First-principles data

With DFT (PBE), we obtain for WC2 in #180 a density of states at the Fermi level of 0.323 states/eV per atom.
With DFT (PBEsol), we obtain for ScCuOTe in #25 (biaxially strained by +3% in the (001) plane, cell otherwise fixed) a nearest-neighbor distance averaged over all atoms of 2.227 angstrom, a shortest bond length from Te to its first coordination sphere of 2.567 angstrom and a longest Te–X distance (X = first-shell neighbor) of 2.567 angstrom.
In the lab, unstrained MgAg (Pm-3m) shows a volume of 17.64 Å³/atom (diffraction). With SevenNet-l3i5 (machine-learned potential), we obtain for MgAg in #166 (biaxial ε∥ = -1.5%, (0001) plane) an atomic volume of 19 Å³ per atom.
With HSE06@PBE, we obtain for LaYAl2O6 in #155 (biaxially strained by +2.4% in the (0001) plane, cell otherwise fixed) a calculated VBM–CBM gap of 6.7 eV.
With DFT (PBEsol), we obtain for NbMo2CrN4 in #187 a formation energy of -0.8 eV per atom.
With r²SCAN+rVV10, we obtain for antimony telluride (Sb2Te3) in #62 a calculated smallest valence-to-conduction band gap at the same k-point of 0.607 eV.
Calculations on a sheet of CdI2 with WC yield an average electron effective mass of 0.49 m₀.
Calculations on CoNi3Si4 in #6 (biaxial ε∥ = +3%, (010) plane) with GFN1-xTB (tight binding) yield a strain-induced change in total energy of 7.615 meV atom⁻¹ and a mean in-plane normal stress in the tension-positive convention of 3.166 GPa.
Calculations on HfZr2Ti3N6 in #12 (biaxial ε∥ = -0.5%, (001) plane) with r2SCAN meta-GGA yield a longest N–X distance (X = first-shell neighbor) of 2.238 angstrom and a strain perpendicular to the (001) plane of 0.310 %.
With DFT (PBE), we obtain for Fe6Co in #12 (remark: doubtful) a near-Fermi-level density of states (DOS, window half-width ≈ 0.2 eV) of 0.752 states/eV per atom.
Calculations on LaCr2Tl2Al8 in #63 with DFT (PBE) yield a net magnetization of 0.3 μ_B/atom.
With GFN1-xTB (tight binding), we obtain for IrCo3Si4 in #146 (uniaxial strain ∥ [0001]: +2%) an atomic volume of 12 Å³ per atom.
Calculations on ordered AlP0.25As0.75 in #160 with DFT (PBEsol) yield an average electron effective mass of 0.32 m₀.
Calculations on HfZrN in #31 with PET-OMAD-S (machine-learned potential) yield a frequency of the lowest Γ-point optical mode (negative values denote imaginary frequencies) of 110.1 cm-1.
Calculations on NbMo3Se8 in #25 (uniaxial strain ∥ [001]: -1.5%) with r²SCAN+D3(BJ) yield a near-Fermi-level density of states (DOS, window half-width ≈ 0.4 eV) of 0.257 states/eV per atom, a strain-induced change in total energy of 2.507 meV atom⁻¹ and a uniaxial stress (tension positive) of -2.457 GPa.
Calculations on silicon carbide (SiC) in #194 with r²SCAN+D3(BJ) (remark: doubtful: it includes the strain energy of another functional's geometry) yield a relative energy E_rel (reference: P3m1 structure) of 830.6 meV atom⁻¹.